Computed values

crystal & symmetry & case & functional & remark & result & measured \\
\hline
SrCu$_{2}$S$_{2}$ & I4$_{1}$/amd & - & HSE06 & - & calculated min. direct gap 3.07 eV & - \\
nickel molybdate & I4$_{1}$md & - & r2SCAN+U & - & calculated min. direct gap 1.90 eV & NiMoO4 (C2/m): smallest direct gap = 2.99 eV (single crystal, 295 K, optical absorption) \\
NaCu$_{2}$F$_{6}$ & C2/m & - & HSE06 & - & calculated bandgap 0.89 eV & - \\
Y3Ni6N & Cm & - & r2SCAN & the magnetic order is undecided & magnetic moment per atom 0.19 μ_B/atom & - \\
Sr$_{2}$ScO$_{3}$Cl & P4/nmm & compare: mixture & PBEsol against the same mixture relaxed again & - & formation energy with respect to competing phases (PBEsol) -25 meV atom⁻¹ & - \\
Cr$_{2}$MnAs$_{2}$ & Imm2 & - & r2SCAN+rVV10 & - & volume per atom 16.9 Å³/atom & - \\
Pd2O(SO4) & I41/a & - & r2SCAN+rVV10 & - & calculated bandgap 0.43 eV & - \\
Ba$_{2}$SnO$_{3}$ & P2$_{1}$/c & - & r2SCAN & - & ρ$_{calc}$ 5.90 g/cm³; energy above the convex hull of competing phases -7 meV atom⁻¹; cohesive energy 5.10 eV per atom & - \\
Cu$_{2}$B$_{2}$O$_{5}$ & P-1 & - & r2SCAN+U & - & maximum local magnetic moment 0.74 Bohr magnetons; μ$_{0M}$ 0.00 T; energy of the lowest non-ferromagnetic order relative to the ferromagnetic state -12 meV per magnetic atom & - \\
Bi$_{6}$RuO$_{12}$ (10-1) & P-1 & - & r2SCAN & - & WF 4.53 eV & - \\
LiAl$_{2}$H$_{7}$ (110) & C2/c & - & r2SCAN & - & specific surface energy 0.54 J/m^2 & - \\
Gd$_{2}$PdAuSe$_{5}$ & P-4m2 & - & r2SCAN+rVV10 & - & formation enthalpy -1.22 eV per atom & - \\
LaAl$_{3}$Te$_{6}$ & C2/m & - & r2SCAN+rVV10 & - & magnetic moment per atom 0.00 μ_B/atom & - \\
Ta$_{7}$Si$_{2}$N$_{10}$ & P6$_{3}$/mmc & - & r2SCAN & - & formation enthalpy -1.28 eV per atom & - \\
Zn$_{2}$Nb$_{2}$Te$_{5}$ & P1 & - & r2SCAN+rVV10 & - & volume per atom 26.6 Å³/atom & - \\
MgRu$_{2}$O$_{5}$ & Cmcm & - & r2SCAN & - & calculated min. direct gap 0.27 eV & - \\
Li$_{5}$CaF$_{7}$ & Cmcm & - & r2SCAN & - & ρ$_{calc}$ 2.89 g/cm³; energy above the convex hull of competing phases 48 meV atom⁻¹; cohesive energy 4.61 eV per atom & - \\
ordered In$_{0.75}$Al$_{0.25}$Bi & P-43m & - & PBEsol & - & formation enthalpy 0.07 eV per atom & - \\
VFe & I4/mcm & - & PBEsol & - & volume per atom 11.8 Å³/atom & VFe (Pm-3m): volume = 12.32 Å³/atom (diffraction) \\
Cu$_{2}$ZrO$_{4}$ & I4$_{1}$/a & - & r2SCAN & - & ρ$_{calc}$ 6.59 g/cm³; energy above the convex hull of competing phases 42 meV atom⁻¹; cohesive energy 5.55 eV per atom & - \\
TiWMn$_{2}$ & Fm-3m & - & r2SCAN & - & shear modulus μ 134 GPa; Young's modulus (Y) 343 GPa & - \\
Ca$_{2}$Bi$_{2}$(PO$_{4}$)$_{3}$Cl & P1 & - & r2SCAN+rVV10 & - & formation enthalpy -2.50 eV per atom & - \\
beta-molybdenum disilicide & - & - & derived from r2SCAN and from AFQMC on cohesion (with the RPA's size correction) & - & cohesive energy per unit volume (AFQMC) 0.446 eV/Å³ & - \\
Si$_{3}$O$_{5}$NH & Cm & - & r2SCAN+rVV10 & - & volume per atom 16.1 Å³/atom & - \\